Computed values

DFT (r2SCAN) run on Mo (P63/mmc) finished: V/N = 16.0 Å³/atom; vs lab value: Mo (Im-3m): volume = 15.58 Å³/atom (diffraction)
DFT-PBEsol run on MgCd5Se3Te3 (P3m1) finished: V/N = 31.0 Å³/atom
PET-OMat-S (machine-learned potential) run on ordered Cd0.5Zn0.5WO4 (P2), under biaxial strain of -3% in the (010) plane finished: V/N = 12.2 Å³/atom
DFT-PBE run on Heusler MnNi2Ge finished: V/N = 12.2 Å³/atom
SevenNet-0 (machine-learned potential) run on Ba3O2Se (P-3m1) finished: V/N = 26.4 Å³/atom
LAK run on CsCl-type RuAl finished: V/N = 13.6 Å³/atom; vs lab value: volume = 13.39 Å³/atom (diffraction)
DFT (LDA) run on 4H-Ge, under biaxial strain of +3% in the (10-10) plane finished: V/N = 22.9 Å³/atom; vs lab value: unstrained Ge (Fd-3m): volume = 22.64 Å³/atom (298 K, diffraction)
DFT (LDA) run on Ta3WS8 (Imm2), under biaxial strain of -2.4% in the (010) plane finished: V/N = 16.6 Å³/atom
DFT-PBEsol run on NaPb (Pm-3m) finished: V/N = 27.1 Å³/atom; vs lab value: NaPb (I41/acd): volume = 31.04 Å³/atom (diffraction)
SevenNet-0 (machine-learned potential) run on Ni3Pd3Al2 (R3m), under an applied pressure of 20 GPa finished: V/N = 12.1 Å³/atom
DFT (LDA) run on MgHg2S3 (P3m1) finished: V/N = 24.2 Å³/atom
DFT-PBE run on D022 VNi3 (I4/mmm) finished: V/N = 11.2 Å³/atom; vs lab value: volume = 11.31 Å³/atom (diffraction)
MACE-MPA-0 (machine-learned potential) run on delta-TaN (Fm-3m) finished: V/N = 11.0 Å³/atom; vs lab value: TaN (P6/mmm): volume = 11.31 Å³/atom (diffraction)
PBE+U run on MnFe3P4O16 (Pm) finished: V/N = 12.0 Å³/atom
DFT-PBE run on ZrVSiGe (Pmm2), under biaxial strain of -1.2% in the (001) plane finished: V/N = 16.4 Å³/atom
PET-OMat-S (machine-learned potential) run on Sc5RuN6 (P-3m1) finished: V/N = 11.2 Å³/atom